* antiperovskite Na₃OCl: r²SCAN unit cell dimension a 4.457 Å [observed: a = 4.5 Å]
* Ge2InSbTe5 (space group P3m1), As substituting for Te (site 3 of 5), 1 in 20: r²SCAN (remark: doubtful: it includes the strain energy of another functional's geometry) energy of substitution 0.40 eV